DFT results

crystal, symmetry, case, lab value, method, volume [Å³ per atom]
rubidium auride, "Pm-3m, no. 221", -, volume 34.64 Å³/atom (diffraction), revPBE, 36.5
InScSi2O7, "C2/m, no. 12", -, -, DFT (PBEsol), 11.8
HgCs2GeCl6, "Amm2, no. 38", uniaxial [001] strain of +0.75%, -, PET-OMAD-S (machine-learned potential), 29.4
nickel monoboride, "P63/mmc, no. 194", under biaxial strain of +2% in the (0001) plane, unstrained NiB (Cmcm): volume 8.02 Å³/atom (diffraction), RPBE, 8.9
manganese silicon nitride, "Pna21, no. 33", under biaxial strain of +0.5% in the (010) plane, unstrained MnSiN2 (Pna21): volume 10.83 Å³/atom (diffraction), DFT (PBEsol), 10.5
ordered Sn0.5Ge0.5Se2, "P21/c, no. 14", -, -, DFT (PBEsol), 25.8
SnSi7, Amm2, +1% biaxial strain in the (001) plane, -, CHGNet 0.3.0 (machine-learned potential), 22.3
AsGa2BN4, "Pm, no. 6", -, -, DFT (PBE), 10.6
zirconium titanium nitride (Zr3Ti4N7), "R3m, no. 160", -, -, DFT (PBE), 10.7
K2PtC2, P-3m1, -, -, DFT (PBEsol), 23.2
Al2NAs, Cm, -, -, r2SCAN meta-GGA, 15.7
hexagonal RbMgF3, P63/mmc, +1.2% biaxial strain in the (0001) plane, -, PET-OMat-S (machine-learned potential), 14.9
Ba2ZrTiO6, Fm-3m, -, -, PET-MAD-S 1.6+D3(BJ) (machine-learned potential), 13.6
hafnium zirconium nitride (Hf4Zr3N7), "R-3m, no. 166", uniaxial [0001] strain of -1%, -, MACE-MPA-0 (machine-learned potential), 11.9
CuCaOS, "Pmmm, no. 47", under 15 GPa pressure, -, DFT (PBE), 14.2
tetragonal magnesium fluoride, -, -, volume 10.73 Å³/atom (diffraction), PET-OMat-S (machine-learned potential), 11.4
Ta3Al5, Pmmm, +1% biaxial strain in the (001) plane, -, DFT (PBE), 16.6
ordered Cs0.5Li0.5NbO3, "R3, no. 146", -, -, MACE-MPA-0+D3(BJ) (machine-learned potential), 17.6
L10 NiFe, -, under biaxial strain of +1% in the (001) plane, unstrained NiFe (P4/mmm): volume 11.49 Å³/atom (diffraction), DFT (PBEsol), 10.9
Bi2Te, P-3m1, -, -, r2SCAN+D4, 34.7
intermetallic AgAl, "Pmmn, no. 59", under biaxial strain of -1.2% in the (010) plane, unstrained AgAl (R-3m): volume 17.18 Å³/atom (diffraction), DFT (PBE), 16.7
LiPt7, Fm-3m, -, volume 14.41 Å³/atom (diffraction), GFN1-xTB (tight binding), 15.6
Co3Ni2Si10, Immm, -, -, DFT (PBE), 13.0
Si2CGe, "P3m1, no. 156", -, -, PET-OMat-S (machine-learned potential), 15.8
YScGaN3, Imm2, -1.5% biaxial strain in the (001) plane, -, DFT (PBEsol), 11.5
tantalum niobium carbide (Ta2NbC3), "Immm, no. 71", -, -, SevenNet-0 (machine-learned potential), 11.3
TaSrP2Cl, "Ima2, no. 46", -, -, DFT (PBEsol), 22.8
KNa3Ga6, I4mm, -1.5% biaxial strain in the (001) plane, -, DFT-LDA, 22.3
nickel monoaluminide, "R-3m, no. 166", under biaxial strain of +1.6% in the (0001) plane, unstrained NiAl (Pm-3m): volume 11.96 Å³/atom (diffraction), PET-OMat-S (machine-learned potential), 12.8
HgMg5Se2Te4, "P3m1, no. 156", -, -, DFT (PBE), 32.2
intermetallic Pd2Ag, "Cmcm, no. 63", under 8 GPa pressure, -, MACE-MPA-0 (machine-learned potential), 15.4
In2CdGeO6, "R3, no. 146", -, -, PBE+D3, 12.5